Computed values

With DFT-LDA, we obtain for the (110) face of intermetallic CoRu (P4/mmm) (10.8 Å film) (remark: doubtful) a net moment of 0.00 μB per atom.
Calculations on H4FeMnO4 (P2/m) with r²SCAN+rVV10 (remark: not the ground state) yield a net moment of 0.90 μB per atom.
Calculations on the (100) face of intermetallic MnFeNi2 (I-4m2) (5.2 Å film) with GGA-PBEsol (remark: not the ground state) yield a net moment of 1.86 μB per atom.
With GGA-PBE, we obtain for intermetallic MnCo3 (Pmmm) a net moment of 1.18 μB per atom. Experiment gives Co0.75Mn0.25 (alloy, Fm-3m) a saturation moment per atom of 0.5 μB (magnetisation).
Calculations on Ni with GGA-PBE yield a net moment of 0.64 μB per atom. Experimentally, it has a saturation moment per atom of 0.6155 μB.
With GGA-PBE, we obtain for the (100) face of Fe2GaN (iron gallium nitride) (P21) (12.2 Å film) (remark: doubtful) a net moment of 0.53 μB per atom.
Calculations on intermetallic Pt2Ni3 (C2/m) with GGA-PBE yield a net moment of 0.57 μB per atom.
Calculations on the (001) face of FeB (iron boride) (Cmcm) (7.4 Å film) with GGA-PBEsol yield a net moment of 0.67 μB per atom.
With PW91, we obtain for a sheet of NbVS2Se2 (remark: doubtful) a net moment of 0.21 μB per atom.
With revPBE, we obtain for IrWO5 (iridium tungsten oxide) (Pm) a net moment of 0.00 μB per atom.
Calculations on the (001) face of MoFe2B4 (molybdenum iron boride) (Immm) (6.3 Å film) with r2SCAN meta-GGA yield a net moment of 0.58 μB per atom.
With HSEsol, we obtain for a sheet of scacchite (MnCl2) (R-3m) (1 layer) (remark: not the ground state) a net moment of 1.67 μB per atom.
Calculations on MgVF5 (magnesium vanadium fluoride) (C2/c) with GGA-PBEsol yield a net moment of 0.29 μB per atom.
Calculations on the (001) face of Li2MnCoAs2 (lithium manganese cobalt arsenide) (P-4m2) (6.2 Å film) with GGA-PBE (remark: doubtful) yield a net moment of 0.22 μB per atom.
With r2SCAN meta-GGA, we obtain for Mn2Fe3Pt3Ni4 (Pm) a net moment of 1.66 μB per atom.
Calculations on a sheet of VSe2 (vanadium selenide) (P-3m1) (1 layer) with vdW-DF yield a net moment of 0.20 μB per atom.
Calculations on a sheet of TiCrBr3Cl3 with r2SCAN meta-GGA yield a net moment of 0.50 μB per atom.
Calculations on intermetallic MnFeNi6 (Fm-3m) with r2SCAN meta-GGA yield a net moment of 1.36 μB per atom.
Calculations on a (110) film of intermetallic GaCo (about 12 Å thick, with Hf for the outermost Ga) with DFT-LDA yield a net moment of 0.00 μB per atom.
Calculations on the (111) face of Cu3Au-type VPt3 (9.1 Å film) with GGA-PBE yield a net moment of 0.22 μB per atom.
Calculations on intermetallic Y6FeCu3 (P-6) with GGA-PBE yield a net moment of 0.05 μB per atom.
With HSE06 hybrid DFT, we obtain for ScCrFeCoO6 (R3) a net moment of 0.80 μB per atom.
With GGA-PBE, we obtain for fcc Fe a net moment of 1.05 μB per atom. Experiment gives Fe (fcc, Fm-3m) a saturation moment per atom of 2.5 μB (film, metastable fcc, epitaxial, high-spin, lattice constant 3.65 A).
Calculations on a (111) film of Co (about 8 Å thick, with Au for the outermost Co) with RPBE yield a net moment of 0.83 μB per atom.
With GGA-PBEsol, we obtain for a (0001) film of intermetallic TaCo3 (about 10 Å thick, with Ag for the outermost Co) a net moment of 0.10 μB per atom.
With GGA-PBEsol, we obtain for intermetallic CoNiAl2 (P4/mmm) (remark: doubtful) a net moment of 0.12 μB per atom.
Calculations on HfVO4 (hafnium vanadium oxide) (I-4m2) with PW91 yield a net moment of 0.16 μB per atom.
Calculations on intermetallic Mn3Sn (P63/mmc) with vdW-DF-C09 yield a net moment of 1.21 μB per atom.
With GGA-PBE, we obtain for the (010) surface of CoFe (Cmmm) (6.0 Å film) a net moment of 2.22 μB per atom.
With DFT-LDA, we obtain for intermetallic Au2CoSn (P4mm) a net moment of 0.21 μB per atom.
With r2SCAN meta-GGA, we obtain for CrAlO2Cl2 (Pmm2) a net moment of 0.50 μB per atom.
With GGA-PBE, we obtain for the (111) face of Cu3Au-type Pt3Mn (9.1 Å film) (remark: doubtful) a net moment of 1.08 μB per atom.